PBE0 predicts that α-CsCl in Pm-3m has a calculated energy band gap of 7.08 eV. Experimentally, it has a band gap of 8.3 eV (CsCl type, mostly low-temperature values). DFT-PBE gives the tantalum lead sulfide Ta3PbS6 in No. 193 a calculated energy band gap of 0.00 eV. When Ta3PbS6 (P63/mcm) is measured, the band gap is 0 eV (a metal, no gap). rVV10 gives GeSc3SbS7 in No. 156 a calculated energy band gap of 1.23 eV. DFT-PBEsol predicts that the Ir-Rh-Ni-Al compound Ir2RhNiAl4 in No. 99 (+2.25% equibiaxial strain in (001)) has a calculated energy band gap of 0.00 eV. DFT (LDA) predicts that Zr2TiSiO8 in Cmm2 has a calculated energy band gap of 2.14 eV. DFT-PBE predicts that the zirconium titanium vanadium oxide ZrTi2VO8 in No. 8 has a calculated energy band gap of 0.42 eV. GW (G₀W₀@PBE) predicts that the copper indium aluminum oxide Cu2InAlO4 in No. 164 has a calculated energy band gap of 1.73 eV. DFT (r2SCAN) predicts that WSi3C4 in No. 156 (+0.75% equibiaxial strain in (0001)) has a calculated energy band gap of 0.00 eV. DFT-PBEsol gives Ge2SnN4 in No. 6 a calculated energy band gap of 1.11 eV. HSE06@PBE predicts that the magnesium zinc oxide Mg2ZnO3 in No. 156 has a calculated energy band gap of 3.84 eV. DFT (LDA) gives the calcium copper silicide CaCu2Si2 in No. 139 a calculated energy band gap of 0.00 eV. rev-vdW-DF2 gives PbSi3C3Sn in No. 156 a calculated energy band gap of 0.00 eV. hybrid DFT (HSE06) predicts that the potassium scandium hafnium oxide KScHf2O6 in No. 25 has a calculated energy band gap of 5.26 eV. DFT (r2SCAN) predicts that SrCaF4 in R-3m has a calculated energy band gap of 7.70 eV. r²SCAN0 gives yttrium orthotantalate (YTaO4) in No. 115 (pressure: 12 GPa) a calculated energy band gap of 4.83 eV. In the lab, YTaO4 (phase not stated) at ambient pressure shows an optical gap of 5.0 eV (luminescence excitation spectrum). LDA (VWN) gives tungsten monophosphide (WP) in No. 194 (P = 2.5 GPa, initial structure type NiAs) a calculated energy band gap of 0.00 eV. Measurements on WP (Pnma) at ambient pressure find a band gap of 0 eV (a metal, no gap).